AuCoO<sub>2</sub> (space group R-3m) was studied in r2SCAN+rVV10, where its volume per atom equals 10.8 Å³ per atom.

Within HSE, NbSBr (space group R3m) is found to have a calculated bandgap of 1.15 eV.

a (111)-oriented trinickel silicide surface (space group Pm-3m) (spin-paired calculation) was studied in GGA-PBE, where its WF equals 5.01 eV.

NbN on nitride planes Al·Al·Al·Al·Al·Al·Al·In·Al·Al·Al·Al·Al on GaN at +0% strain, In in channel plane 5 was studied in our DFT code (PBE) (remark: planes in order from the GaN), where its sheet concentration N<sub>s</sub> equals 16.9 10¹²/cm², its minimum nitride-plane buckling Δz<sub>min</sub> equals 0.57 Å, its 2DEG depth equals 10.0 Å and its sub-band separation equals 0.715 eV.

Within HSE, HgIn2Se4 (space group P-42m) is found to have a calculated bandgap of 1.48 eV. In experiments on HgIn2Se4 (I-4), the band gap is 1.45 eV.

Within r²SCAN, K<sub>2</sub>ZnS<sub>2</sub>O<sub>6</sub> (space group R-3m) is found to have a calculated minimum direct band gap of 4.28 eV.

Ni<sub>2</sub>TlSe<sub>2</sub> (space group I4/mmm) was studied in GGA-PBE, where its magnetic moment equals 0.00 μB per atom.

Within VASP (PBE), Cl on Si(111) is found to have a reaction energy for surface grafting of -0.567 eV per site, an ionization potential of 5.70 eV and a vacuum level relative to the conduction band minimum of 5.13 eV.

Within r2SCAN+rVV10, CdHg<sub>2</sub>F<sub>6</sub> (space group I4/mmm) is found to have an effective mass of electrons of 0.36 m0.

Hg<sub>3</sub>Zr (space group Pm-3m) was studied in GGA-PBE, where its ΔH<sub>f</sub> equals -0.09 eV atom⁻¹.

Mg<sub>2</sub>La (space group Fd-3m) (ion: H, by: interstitial) was studied in the learned potential PET-MAD (on structures that it relaxed and DFT didn't), where its activation energy for interstitial hydrogen hopping from a machine-learning force field equals 0.16 eV and its E<sub>m</sub> (H_i, 3D, MLIP) equals 0.16 eV.

PtLa<sub>2</sub>CaGe<sub>2</sub> (space group P2<sub>1</sub>/m) was studied in r²SCAN, where its current spin polarization (I<sub>maj</sub> − I<sub>min</sub>)/(I<sub>maj</sub> + I<sub>min</sub>) equals 0.0 %.

Within VASP (PBE+U), carbon in Al<sub>10</sub>Ga<sub>26</sub>N<sub>36</sub> is found to have an energy of the defect level above the VB edge of 1.075 eV, a log₁₀ C<sub>p</sub> of -7.46 cm³/s, a DLTS peak position of 498 K and a PL energy of 2.36 eV.

Within r2SCAN+rVV10, a substitutional tellurium impurity at the iodine site in lithium yttrium iodide (space group C2/m) is found to have a room-temperature emission bandwidth of 0.48 eV and a defect electron-phonon coupling strength (Huang-Rhys S) of 32.2.

Hf<sub>2</sub>Te (space group C2/m) was studied in r²SCAN, where its theoretical density equals 11.15 g/cm^3, its energy relative to the most stable decomposition products equals 18 meV per atom, its cohesive energy E<sub>c</sub> equals 5.56 eV atom⁻¹ and its N(E<sub>F</sub>) equals 0.59 per eV per atom.

Within RPBE, the (101) surface of TcNi3Ge4 (space group Pm) is found to have a H adsorption energy (RPBE) of -0.17 eV.